{"formula": "ytterbium(II) bromide", "sg": "No. 164", "xc": "r2SCAN+rVV10", "cell volume per atom [Å³ per atom]": 30.9, "measured": "YbBr2 (Pnnm): volume = 33.46 Å³/atom (diffraction)"}
{"formula": "Pd2Al", "sg": "P63/mmc", "xc": "BEEF-vdW", "cell volume per atom [Å³ per atom]": 15.1}